Computed values

Cu16Zn7CrSn8S32 [C2] / r2SCAN / ΔEf -0.56 eV atom⁻¹
InAlN2 [I-42d] / r2SCAN+rVV10 / theoretical smallest direct gap 1.80 eV; vs experiment: Al0.5In0.5N (alloy, wurtzite, P63mc): optical gap = 2.56 eV (film, sputtered on sapphire, degenerate n-type 10^20-10^21 cm-3, Burstein-Moss shifted)
Pd15InBi4 [P4/mmm] / r2SCAN / ρ_calc 12.46 g cm⁻³ / decomposition energy ΔEd (compound minus competing phases) 16 meV per atom / crystal binding energy relative to isolated atoms 3.93 eV atom⁻¹ / electronic DOS g(EF) 0.60 per eV per atom
Li2SrSiS4 [I-42m] / HSE06 / theoretical smallest direct gap 3.77 eV / theoretical band-gap energy (incl. SOC) 3.77 eV / ρ_calc 2.62 g cm⁻³ / decomposition energy ΔEd (compound minus competing phases) -22 meV per atom; vs experiment: band gap = 3.94 eV (tetragonal), band gap = 3.94 eV (powder, 295 K, diffuse reflectance), density = 2.661 g/cm³ (tetragonal, X-ray density)
NiTi8Sn7F48 [Fm-3m] / PBE0 / ΔEf -3.11 eV atom⁻¹
Ag8Hg16In7MoSe32 [P1] / r2SCAN+rVV10 / bulk modulus B 42 GPa
La3Ge5 (011) [Fdd2] / r2SCAN / specific surface energy 0.79 J m⁻²
SbTe [P-3m1], metal: Li, role: anode / r2SCAN+rVV10 / average voltage vs. Li down to 0.05 V 1.25 V / gravimetric Li capacity (0.05 V lower cut-off) 537 mAh/g / relative volume change upon reaction with lithium down to 0.05 V 126 %